DFT results

SevenNet-0+D3(BJ) (machine-learned potential) predicts that a neutral O interstitial in Se (space group P3121) (27-atom cell, from the pure elements) has an E_form of -0.33 eV.

PBEsol gives Si7C (space group No. 215) a lattice parameter a of 5.167 angstrom.

PBE gives Pt5InPb (space group No. 123) a lattice parameter a of 4.020 angstrom and a c lattice constant of 8.057 angstrom.

PBE predicts that the (110) surface of AlSb (space group F-43m) (6.6 Å film) has a ⟨dNN⟩ of 2.692 angstrom, a film thickness measured between the outermost atomic centers of 4.922 angstrom and a smallest interatomic separation of 2.681 angstrom.

PBE+D3(BJ) gives a substitutional Nb impurity at the Mo site in molybdenite (molybdenum disulphide) (space group No. 194) (1/8 substitution) a computed maximum bandgap in the neighbourhood of the Fermi energy of 0.554 eV and a computed energy gap between occupied and unoccupied states of 0.000 eV.

PBE gives a neutral Ta-on-Al antisite defect (site 6 of 6) in TiTa2NbAl12 (space group No. 47) (32-site supercell) (remark: doubtful: the average over energy may be far from the value at the Fermi level itself, and can even change the other way) an electronic DOS in a window of about ±0.4 eV centered on the Fermi energy of 0.294 states/eV per atom.

PBE gives the fergusonite yttrium niobate(110) surface (thickness t = 9.6 Å) a computed band-gap energy of 3.49 eV. In the lab, bulk YNbO4 (monoclinic fergusonite, C2/c) shows a band gap of 4.55 eV (powder, UV-vis diffuse reflectance).

WC gives B32 sodium thallide a computed band-gap energy of 0.00 eV.

PBEsol predicts that the molybdenum phosphide(11-20) surface (space group No. 187) (thickness t = 9.7 Å) has a workfunction of 4.63 eV.

MEAM (force field) predicts that the PdNi2(11-20) surface (space group No. 164) (thickness t = 6.5 Å) has a surface formation energy of 1.72 J/m².

r2SCAN gives a neutral O vacancy defect (site 3 of 3) in MgZn2O3 (space group No. 36) (pure-element reservoirs, 24-atom supercell) (remark: doubtful: it includes the strain energy of another functional's geometry) an E_form of 4.87 eV.

PBEsol predicts that the (001) surface of Hf2TiC3 (space group Immm) (9.6 Å film) has a ⟨dNN⟩ of 2.159 angstrom, a film thickness measured between the outermost atomic centers of 7.730 angstrom and a smallest interatomic separation of 2.111 angstrom.

PBEsol predicts that Ru2PtNi (space group No. 156) has a C13 of 189.8 GPa, a C33 of 479.7 GPa, a C44 of 82.86 GPa, a Poisson's ratio (Hill) of 0.329, a longitudinal sound velocity vl (polycrystalline) of 5.567 km/s and an isotropic aggregate VS of 2.813 km/s.

HSE06@PBE predicts that the Cs4CdAsP(11-20) surface (space group No. 160) (thickness t = 9.3 Å) has a VBM depth below vacuum of 2.79 eV.

PBEsol gives a substitutional As impurity at the Ge site in WGeSi (space group No. 12) (1/12 substitution) an energy of substitution of 0.36 eV.

LDA gives the (10-10) surface of SiGe5C6 (space group P31m) (4.8 Å film) a computed band-gap energy of 0.16 eV.

PBE gives Ba2MnO3 (space group No. 15) (remark: not the ground state) an atomic volume of 18.2 Å³ per atom. When Ba2MnO3 (Cc) is measured, the volume is 17.88 Å³/atom (diffraction).

PBE predicts that FeB-type hafnium monosilicide (space group No. 62) has an atomic volume of 17.2 Å³ per atom. In the lab, HfSi (Pnma) shows a volume of 16.97 Å³/atom (diffraction).

PBE predicts that a neutral Se-on-Te antisite defect (site 2 of 3) in a sheet of ordered Sb2Se0.5Te2.5 (20-site supercell) (remark: doubtful) has an electron affinity of 4.57 eV.

PBE predicts that IrWO5 (space group No. 38) has an electronic DOS in a window of about ±0.4 eV centered on the Fermi energy of 0.270 states/eV per atom.

PBE gives the (010) surface of Ca2PtZn (space group Amm2) (8.4 Å film) a ⟨dNN⟩ of 2.735 angstrom, a film thickness measured between the outermost atomic centers of 6.481 angstrom and a smallest interatomic separation of 2.533 angstrom.

PBE+rVV10L gives the Sn3SeTe2(11-20) surface (space group No. 164) (thickness t = 8.7 Å) an electron affinity of 4.03 eV.

B3LYP gives V substituting for Hf (site 1 of 2) in Hf3ZrO8 (space group Pmm2) (1 in 6) (remark: doubtful) a computed maximum bandgap in the neighbourhood of the Fermi energy of 3.048 eV and a net spin magnetisation per cell of 1 Bohr magnetons.

r2SCAN+SOC predicts that the palladium(111) surface (space group No. 225) (thickness t = 17.9 Å) has a workfunction of 5.23 eV. Experimentally, the (111) surface of Pd (Fm-3m) has a work function of 5.55 eV ((111) face).